{"formula": "rock-salt LiCl", "sg": "Fm-3m", "case": "(001) surface, 10.2 Å film", "xc": "DFT (PBE)", "ionization energy [eV]": 7.07}
{"formula": "In5P3Sb2(100) surface", "sg": "I-4m2", "case": "slab thickness = 6.5 Å", "xc": "DFT (PBEsol)", "surface energy [J/m2]": 0.58}
{"formula": "Sc3InN4", "sg": "Cmmm", "xc": "DFT (LDA)", "volume [Å³/atom]": 11.2}
{"formula": "Ag8S3O", "sg": "F-43m", "xc": "DFT (PBEsol)", "calculated band gap [eV]": 1.14}
{"formula": "thortveitite (Sc2Si2O7)", "case": "(110) surface, slab thickness = 10.1 Å", "xc": "CHGNet 0.3.0+D3(BJ) (machine-learned potential)", "surface energy [J/m2]": 0.92}
{"formula": "CuPt-ordered In2AsSb(11-20) surface", "case": "slab thickness = 4.5 Å", "xc": "PBE+D3(BJ)", "electron affinity [eV]": 3.43}
{"formula": "orthorhombic NiGe(010) surface", "sg": "Pnma", "case": "slab thickness = 3.5 Å", "xc": "DFT (PBE)", "mean distance to the nearest neighbour [Å]": 2.390, "distance between the film's outermost nuclei [Å]": 2.670, "shortest distance between two atoms [Å]": 2.390}
{"formula": "ZnSiO3", "sg": "C2/m", "expt.": "ZnSiO3 (phase not stated): formation enthalpy = -2.616 eV/atom", "xc": "DFT (r2SCAN)", "remark": "doubtful: it includes the strain energy of another functional's geometry", "energy of formation [eV/atom]": -2.32}
{"formula": "K2S3(100) surface", "sg": "Cmc2_1", "case": "slab thickness = 14.3 Å", "xc": "DFT (PBEsol)", "mean distance to the nearest neighbour [Å]": 2.496, "distance between the film's outermost nuclei [Å]": 13.88, "shortest distance between two atoms [Å]": 2.061}
{"formula": "BaH2(100) surface", "sg": "Pnma", "case": "slab thickness = 16.6 Å", "xc": "vdW-DF-cx", "remark": "doubtful: it includes the strain energy of another functional's geometry", "surface energy [J/m2]": 0.56}
{"formula": "GaAl2PAs2(010) surface", "sg": "Imm2", "case": "slab thickness = 12.0 Å", "xc": "DFT (PBE)", "ionization energy [eV]": 5.26}
{"formula": "CaZrO3(11-20) surface", "sg": "P3m1", "case": "slab thickness = 5.3 Å", "xc": "DFT (PBEsol)", "ionization energy [eV]": 5.11}
{"formula": "SrCuZnGe2", "sg": "I-4m2", "xc": "PET-OMat-S (machine-learned potential)", "lowest optical phonon at the zone centre (negative if imaginary) [cm⁻¹]": 38.40}
{"formula": "1T-TiS2", "case": "at a (0001) biaxial strain of +1%", "expt.": "unstrained TiS2 (P-3m1): a = 3.407, c = 5.697 Å (X-ray powder diffraction)", "xc": "rev-vdW-DF2", "lattice constant a [Å]": 3.417, "lattice constant c [Å]": 5.626}
{"formula": "NiFe", "case": "(110) film, about 10 Å thick, with Al for the outermost Fe", "xc": "WC", "net moment [μB/atom]": 1.04}
{"formula": "alpha-Al2O3", "case": "hydrogen on the oxygen site, site fraction 1/24", "xc": "DFT (PBE)", "substitution energy [eV]": 7.92}
{"formula": "Na2Sr2CS", "sg": "P-6", "case": "neutral carbon self-interstitial, 36 atoms/cell", "xc": "DFT (PBEsol)", "remark": "doubtful", "net spin moment of the cell [μB]": 0.445, "largest spin moment on one atom [μB]": 0.046}
{"formula": "Al2BAs3", "sg": "P3m1", "case": "(11-20) surface, 3.8 Å film", "xc": "DFT (PBE)", "ionization energy [eV]": 5.47}
{"formula": "Mo3S4SeTe", "sg": "Cm", "case": "nanosheet, 3L", "xc": "PBE+D3(BJ)", "cleavage energy [J/m2]": 0.59}
{"formula": "Ta3NbC4", "sg": "I4/mmm", "case": "neutral missing niobium atom, 32 atoms per supercell, pure elements as reference", "xc": "PET-MAD-S 1.6 (machine-learned potential)", "defect formation energy [eV]": 3.91}
{"formula": "LiGaSSe", "sg": "Pmn2_1", "xc": "PET-OMat-S (machine-learned potential)", "remark": "without LO-TO splitting", "top optical phonon [cm-1]": 379}
{"formula": "Mg3Sc", "case": "(111) surface slab, approximately 8 Å thick, with Pd on the outermost Mg sites", "xc": "DFT (PBEsol)", "mean distance to the nearest neighbour [Å]": 2.734, "height between the outermost atoms [Å]": 4.975, "distance from a replaced site to the nearest atom of the rest of the film [Å]": 2.638}
{"formula": "InGa2Te3", "case": "sheet", "xc": "HSE03", "remark": "doubtful: it includes the strain energy of another functional's geometry", "energy of mixing from GaTe and InTe as such sheets [meV/atom]": 8.540}
{"formula": "Mo2S3Se", "sg": "P-3m1", "case": "neutral Mo vacancy (next to 3 S and 3 Se), 36-atom cell", "xc": "PBE+D3(BJ)", "remark": "doubtful", "net spin moment of the cell [μB]": 0.233, "largest spin moment on one atom [μB]": 0.076}
{"formula": "Cu2HfP2(0001) surface", "sg": "P-3m1", "case": "slab thickness = 18.2 Å", "xc": "DFT (PBEsol)", "density of states within about 0.2 eV of the Fermi level [states/eV per atom]": 0.150}
{"formula": "Ga4AlIn3Sb8", "sg": "P3m1", "xc": "MACE-MPA-0 (machine-learned potential)", "bulk modulus [GPa]": 46}
{"formula": "InGaAl4N6", "sg": "Cm", "xc": "DFT (PBEsol)", "shear modulus (Hill average) [GPa]": 100.2, "Young's modulus (Hill average) [GPa]": 254.7, "highest zone-centre vibration of the computed cell [cm⁻¹]": 794.7, "energy of mixing from GaAl2N3 and InAl2N3 in the Cmc21 structure [meV/atom]": 11.63, "Poisson's ratio (Hill average)": 0.271, "Vickers hardness (empirical estimate) [GPa]": 15.12}
{"formula": "Se", "sg": "P3_121", "expt.": "a = 4.364, c = 4.959 Å (metallic, hexagonal A8, 298 K)", "xc": "DFT (PBEsol)", "lattice constant a [Å]": 4.037, "lattice constant c [Å]": 5.128}
{"formula": "BiScSb2Se2Te4", "case": "sheet", "xc": "hybrid DFT (HSE06)", "remark": "doubtful", "ionization energy [eV]": 5.75}
{"formula": "Mo", "sg": "Im-3m", "case": "(111) surface, 9.9 Å film", "expt.": "Mo (Im-3m): mean surface energy = 1.96 J/m² (solid-vapor, at the melting point)", "xc": "DFT (PBEsol)", "surface energy [J/m2]": 3.31}
{"formula": "ScAlN2", "sg": "R-3m", "case": "silicon on the aluminum site, site fraction 1/7", "xc": "PW91", "remark": "doubtful: it includes the strain energy of another functional's geometry", "substitution energy [eV]": 1.99}
{"formula": "RuNiGe2(110) surface", "sg": "P4/mmm", "case": "slab thickness = 4.3 Å", "xc": "revPBE", "remark": "doubtful: it includes the strain energy of another functional's geometry", "surface energy [J/m2]": 0.55}